DFT results

AlGaAs2 (Cm), Cm ordered phase, 56% dissimilar pairs by GGA-PBEsol → density 4.451 g/cm³, mean nearest-neighbour distance 2.458 Å, unit-cell parameter a 14.91 Å, unit-cell edge length b 4.015 Å, lattice parameter c 9.579 Å, conventional-cell β 105.8 deg
Cu3Au-type TaIr3 by GGA-PBE → atomic volume 15.1 Å³/atom [expt.: volume 14.67 Å³/atom (diffraction)]
In3Ga5N4As4 (P3m1), under uniaxial strain of -0.75% in the [1-100] direction by GGA-PBE → strain energy per atom 0.324 meV/atom, stress along the uniaxial loading direction (positive for tension) -0.646 GPa
SbSeI (Pnma), +1% uniaxial strain along [100] by PBEsol+D3(BJ) (remark: doubtful) → hole effective mass (harmonic mean over directions) 0.597 m_0
CoF2 (P42/mnm), -1.2% biaxial strain in the (001) plane by PBEsol+U → largest on-site spin moment 2.742 μ_B, strain energy per atom 1.583 meV/atom, direction-averaged in-plane stress σ_ip (positive for tension) -1.847 GPa [expt.: unstrained CoF2 (P42/mnm): ordered moment 2.57 μB (for Co, at a low temperature)]
Ti3VSi3Ge (Pm) by PET-OMat-S (machine-learned potential) → incompressibility 143 GPa
RuCoNi2Al4 (R-3m) by DFT-LDA → magnetic moment 0.00 μB per atom
anti-Ruddlesden-Popper Ca4Sb2O (I4/mmm) by DFT-LDA (remark: without LO-TO splitting) → maximum zone-center phonon frequency (no LO-TO splitting) 379 cm^-1
BaZnOS (Cmcm), under uniaxial strain of -3% in the [100] direction by r²SCAN+D3(BJ)-ATM → atomic volume 19.0 Å³/atom [expt.: unstrained BaZnOS (Cmcm): volume 19.47 Å³/atom (240 K, diffraction)]
Cd3SeTe2 (P3m1) by PET-OMAD-S (machine-learned potential) → lowest zone-center optical phonon frequency (negative if imaginary) 27.12 cm^-1
NbTi2MoS8 (P-6m2) by MS2 (remark: doubtful: it includes the strain energy of another functional's geometry) → enthalpy of formation -1.09 eV atom⁻¹
LaYTa2O8 (C2), -1.6% (100) biaxial strain by GGA-PBEsol → unit-cell parameter a 7.035 Å, unit-cell edge length b 10.95 Å, lattice parameter c 5.006 Å, density 7.908 g/cm³, mean nearest-neighbour distance 1.976 Å, minimum distance from Ta to its nearest neighbors 1.866 Å